DFT results

compound & symmetry & case & functional & remark & cell volume per atom [Å³/atom] & measured \\
\hline
Mn$_2$ScBa$_3$O$_9$ & P-3m1, no. 164 & - & GGA-PBEsol & not the ground state; doubtful & 12.3 & - \\
C$_8$H$_7$BrO$_2$Ru & P-1, no. 2 & - & HSE06+D3(BJ) & - & 12.1 & volume 12.71 Å³/atom (298 K, diffraction) \\
manganese tetraboride & Immm, no. 71 & +2.4% biaxial strain in the (100) plane & PET-OMat-S (machine-learned potential) & - & 7.5 & unstrained MnB4 (C2/m): volume 7.33 Å³/atom (diffraction) \\
Ni$_5$IrTaTi & Pmm2, no. 25 & -1.5% biaxial strain in the (010) plane & GGA-PBEsol & - & 11.9 & - \\
Ba2AlGaSn2H2 & P3m1 & +0.75% uniaxial strain along [0001] & GGA-PBEsol & - & 23.5 & - \\
Cu$_2$Cs$_3$Cl$_3$IBr & I-4m2, no. 119 & - & HSE & - & 35.5 & - \\
PdTi$_6$Se$_2$ & P-62m, no. 189 & - & r²SCAN & - & 16.2 & - \\
TiMo2TaSi4 & Pmm2 & - & GGA-PBEsol & - & 14.7 & - \\
PbTiAs2O8 & C2/m & +3% biaxial strain in the (010) plane & HSE & - & 14.9 & - \\
Fe$_2$YGeP & I4mm, no. 107 & -2.4% uniaxial strain along [110] & r²SCAN & - & 14.5 & - \\
PbYbLi & P-6m2, no. 187 & - & MACE-MPA-0 (machine-learned potential) & - & 26.3 & volume 25.42 Å³/atom (293 K, diffraction) \\
AgCdGaTe2Se & Cc & +3% biaxial strain in the (100) plane & GGA-PBEsol & - & 30.3 & - \\
AlInScN$_3$ & P3m1, no. 156 & +2.4% uniaxial strain along [0001] & SevenNet-l3i5 (machine-learned potential) & - & 13.8 & - \\
lithium hexafluorostannate & P-31m, no. 162 & - & r²SCAN & - & 10.6 & - \\
Ge$_5$Si$_8$C & R3m, no. 160 & - & GFN1-xTB (tight binding) & - & 21.1 & - \\
Ni$_3$Pt$_2$CoSi$_6$ & P4mm, no. 99 & -1% uniaxial strain along [110] & r²SCAN & - & 12.4 & - \\
V$_3$WP$_4$ & Pm, no. 6 & - & HSE & - & 13.3 & - \\
G-phase Al$_{12}$Mn & - & +0.75% biaxial strain in the (001) plane & MACE-MPA-0 (machine-learned potential) & - & 15.9 & - \\
Cu$_8$Pd & I4/mmm, no. 139 & +2.4% uniaxial strain along [001] & r²SCAN & - & 12.0 & - \\
Ge$_2$Si$_2$C & Imm2, no. 44 & -3.6% biaxial strain in the (100) plane & r²SCAN & - & 16.2 & - \\
Nb$_2$FeCa$_3$O$_9$ & P-3m1, no. 164 & at 3 GPa & SevenNet-0 (machine-learned potential) & - & 12.8 & - \\
Sc5Bi4S & I4/mmm & - & PET-OMat-S (machine-learned potential) & - & 25.7 & - \\
Al$_2$MgSe$_4$ & Aem2, no. 39 & - & GGA-PBEsol & - & 24.9 & - \\
AuGa & P21/m & - & MACE-MPA-0 (machine-learned potential) & - & 18.4 & AuGa (Pnma): volume 17.14 Å³/atom (diffraction) \\
dimercury diiodide & Pm-3m, no. 221 & at 0.5 GPa & DFT-LDA & - & 26.7 & HgI (I4/mmm) at ambient pressure: volume 34.92 Å³/atom (150 K, diffraction) \\
In5C3P & P63mc & - & r²SCAN & - & 18.7 & - \\
B2 GaRh & - & - & GGA-PBEsol & - & 13.4 & volume 13.55 Å³/atom (diffraction) \\
β-magnesium pyrovanadate & - & +1% uniaxial strain along [010] & HISS & - & 12.0 & unstrained Mg2V2O7 (P-1): volume 12.13 Å³/atom (diffraction) \\
Cd2SiGeO6 & R3 & - & MACE-MPA-0+D3(BJ) (machine-learned potential) & - & 11.0 & - \\
rhombohedral perovskite CuLaO$_3$ & - & +0.5% biaxial strain in the (0001) plane & GGA-PBEsol & - & 11.4 & unstrained CuLaO3 (R-3c): volume 11.54 Å³/atom (diffraction) \\
Ag$_6$La$_2$Ca & P6/mmm, no. 191 & - & PET-OMat-S (machine-learned potential) & - & 24.8 & - \\
MoIrO$_5$ & Pmma, no. 51 & - & GGA-PBEsol & - & 11.3 & - \\